DFT results

tetragonal InTlSe2 (I4/mcm, No. 140) (-0.75% isotropic strain within the (001) plane) was studied in DFT-LDA, where its volume equals 24.5 Å³ per atom. When unstrained InTlSe2 (I4/mcm) is measured, the volume is 27.77 Å³/atom (diffraction). bcc Fe (Im-3m, No. 229) (4 GPa) was studied in RPBE, where its volume equals 11.5 Å³ per atom. In the lab, Fe (Im-3m) at ambient pressure shows a volume of 11.64 Å³/atom (10 K, diffraction). CaLu2ZrCu4 (R-3m) (-0.75% uniaxial strain along [0001]) was studied in GGA-PBE, where its volume equals 19.6 Å³ per atom. Within PET-OMAD-S (machine-learned potential), tetragonal TaOsAuZn (P4mm, No. 99) (8 GPa) is found to have a volume of 14.9 Å³ per atom.